Computed values

[vdW-DF-cx] LaHg2 (P6/mmm): average volume per atom = 25 Å^3/atom [experiment: volume 25.83 Å³/atom (diffraction)]
[r²SCAN+rVV10] BaSrZrSnO6 (F-43m): E_form = -3.1 eV/atom
[r²SCAN+U] KO3 (No. 140): E_form = -0.8 eV/atom [experiment: formation enthalpy -62.1 kcal/mol (298 K)]
[r2SCAN meta-GGA] ordered CdTe0.8S0.2 (No. 82): D_calc = 5.57 g cm⁻³, decomposition energy (negative if stable) = 13 meV/atom, E_coh = 2.34 eV/atom
[r2SCAN meta-GGA] 6H-perovskite Ba3MgSb2O9: G = 58 GPa, modulus of elasticity in tension = 147 GPa
[r2SCAN meta-GGA] SrW2O6 (No. 62), (201) surface: workfunction = 2.8 eV
[Boltzmann equation in PET-OMat, on a structure that the potential relaxed and DFT didn't] alpha-MnMoO4, temperature: 300, grain: 20 (remark: without scattering by spins): mean LTC at 300 K (phonon Boltzmann equation, machine-learned force field) = 1.33 W/m-K, highest principal lattice thermal conductivity at 300 K from the Peierls–Boltzmann equation with a machine-learned force field = 1.53 W/m-K, lowest principal lattice thermal conductivity (LTC) at 300 K from a phonon BTE calculation with a machine learning potential (MLP) = 1.11 W/m-K, ratio of maximum to minimum directional lattice thermal conductivity at 300 K from the Boltzmann transport equation with a machine learning interatomic potential = 1.37, isotopically pure mean κL at 300 K (MLIP, BTE) = 1.34 W/m-K, phonon thermal conductivity along a at 300 K from the BTE with MLIP force constants = 1.40 W/m-K
[r²SCAN+rVV10] Sr2PBr (R-3m): κph,a (300 K, r2SCAN BTE) = 2.88 W/m-K, lattice thermal conductivity along the b axis at 300 K (BTE, r2SCAN) = 2.88 W/m-K, lattice contribution to the c-axis thermal conductivity at 300 K from Boltzmann transport theory at the r2SCAN level = 1.78 W/m-K, thermal-conductivity-weighted median phonon mean free path at 300 K from r2SCAN BTE calculations = 13.1 nm, isotope-pure κph at T = 300 K, averaged over directions (BTE, r2SCAN) = 2.53 W/m-K, Γ_4ph/Γ_total of heat-carrying phonons at 300 K (r2SCAN, BTE) = 22.4 %
[Meep, on r²SCAN] NiAs-type VP: extinction ratio of the wire grid at 193 nm = 22.5 dB, TM transmittance of the wire-grid polarizer at 193 nm = 30 %
[r2SCAN meta-GGA] Sc5Se6 (No. 12): G = 49 GPa, modulus of elasticity in tension = 119 GPa
[r2SCAN meta-GGA] WSn2 (No. 70): D_calc = 11.17 g cm⁻³, decomposition energy (negative if stable) = 268 meV/atom, E_coh = 4.56 eV/atom, N(EF) = 0.43 per eV per atom
[r²SCAN+U+rVV10] ZnFe2Cl8 (No. 12): D_calc = 3.11 g cm⁻³, decomposition energy (negative if stable) = 48 meV/atom
[r2SCAN meta-GGA] CsPrS2 (No. 166): κph,a (300 K, r2SCAN BTE) = 3.32 W/m-K, lattice thermal conductivity along the b axis at 300 K (BTE, r2SCAN) = 3.32 W/m-K, lattice contribution to the c-axis thermal conductivity at 300 K from Boltzmann transport theory at the r2SCAN level = 2.15 W/m-K, thermal-conductivity-weighted median phonon mean free path at 300 K from r2SCAN BTE calculations = 19.6 nm, isotope-pure κph at T = 300 K, averaged over directions (BTE, r2SCAN) = 2.94 W/m-K, Γ_4ph/Γ_total of heat-carrying phonons at 300 K (r2SCAN, BTE) = 11.9 %
[r²SCAN's bands with HSE06's correction to the gap (with spin-orbit coupling)] CsZnTiOF5 (No. 74), temperature: 600, doping: 21: calculated band gap (+) or band overlap (−) with spin–orbit coupling = 4.95 eV
[r²SCAN+U with independent particles and HSE06's gap, at 589 nm] MnPdTeO6 (No. 163), gap: HSE06, wavelength: 589, thickness: 200: refractive index at 589 nm (for photon energies below the direct gap) = 2.79, birefringence at 589 nm (if below the direct band gap) = 0.310
[r²SCANh] Ag2HgGeTeS3 (No. 8): calculated smallest direct gap = 0.89 eV, calculated SOC-corrected band gap = 0.80 eV, D_calc = 5.94 g cm⁻³, decomposition energy (negative if stable) = 39 meV/atom
[r²SCAN+rVV10] GdMnSi (No. 129) (remark: the magnetic order is undecided): maximum atomic magnetic moment μ_max = 7.29 μ_B, magnetization = 1.56 T, absolute spin polarisation at the Fermi level = 12 %, energy change from FM to the most stable non-FM ordering = -124 meV per magnetic atom [experiment: saturation moment per atom 1.7 μB (PbFCl type, 77 K, magnetisation)]
[Meep, on r²SCAN+U with the gap of HSE06] LiCrTiO4 (No. 74): extinction ratio of the wire grid at 248 nm = 4.3 dB, TM transmittance of the wire-grid polarizer at 248 nm = 86 %
[r2SCAN meta-GGA] Y3N2 (No. 166): G = 49 GPa, modulus of elasticity in tension = 126 GPa
[r2SCAN meta-GGA] Sc2OSe2 (Pnma): magnetization M = 0.0 μB/atom
[r²SCAN+rVV10, averaged at 300 K] ScIn2Cl5 (No. 15): direction-averaged hole mass = 1.89 m₀
[r2SCAN meta-GGA] NbRh2 (No. 65): bulk modulus K = 256 GPa
[r²SCAN+rVV10, harmonic] Ac3Zn2Si4 (No. 12): square root of the one-axis MSD of zinc atoms at 298 K calculated with the r²SCAN functional = 0.09 angstrom
[r²SCAN+rVV10, for the best-conducting or the mean polarisation] Li3IrIn4 (No. 139) (remark: above a zero of ε1 at 1.96 eV that is too damped to count): first plasmon energy Ep (best-conducting or mean polarisation) = 11.96 eV
[r2SCAN meta-GGA] Zr2SiN (No. 194): calculated bandgap = 0.0 eV
[r2SCAN meta-GGA] Ti4NiSb2 (I4/mcm): maximum atomic magnetic moment μ_max = 0.50 μ_B, magnetization = 0.00 T, absolute spin polarisation at the Fermi level = 0.00 %, energy change from FM to the most stable non-FM ordering = -12 meV per magnetic atom
[r²SCANh] PbTeO3 (P41): E_form = -1.2 eV/atom
[AMSET without the carriers' screening of phonons (r²SCAN's bands fitted to HSE06's, with spin-orbit coupling)] CuAlSeS (No. 24): fraction of electron scattering due to polar phonons in the pure crystal at 600 K = 96 %, AMSET n-type PF_best/PF_worst at 600 K and the optimal doping for the best axis = 1.2, (S²σ)_max along the best-performing axis (n-type, T = 600 K, AMSET) = 9.5 μW/(cm K²), electrical conductivity at an electron concentration of 10¹⁹ cm⁻³ and 600 K (AMSET) = 117 S/cm, electron mobility at n = 10¹⁹ cm⁻³ and 600 K (AMSET) = 73 cm²/Vs
[r2SCAN meta-GGA] monoclinic ZnAs2: low-frequency dielectric constant = 13 [experiment: static permittivity 15]
[r²SCAN+U+rVV10] Co(NO3)2·2H2O (No. 14): magnetization M = 0.0 μB/atom
[r²SCAN+rVV10] HgZnS2 (R3m): κph,a (300 K, r2SCAN BTE) = 1.83 W/m-K, lattice thermal conductivity along the b axis at 300 K (BTE, r2SCAN) = 1.83 W/m-K, lattice contribution to the c-axis thermal conductivity at 300 K from Boltzmann transport theory at the r2SCAN level = 0.85 W/m-K, thermal-conductivity-weighted median phonon mean free path at 300 K from r2SCAN BTE calculations = 6.9 nm, isotope-pure κph at T = 300 K, averaged over directions (BTE, r2SCAN) = 1.53 W/m-K, Γ_4ph/Γ_total of heat-carrying phonons at 300 K (r2SCAN, BTE) = 33.0 %
[r2SCAN meta-GGA] CaMgAl4 (No. 216): magnetization M = 0.0 μB/atom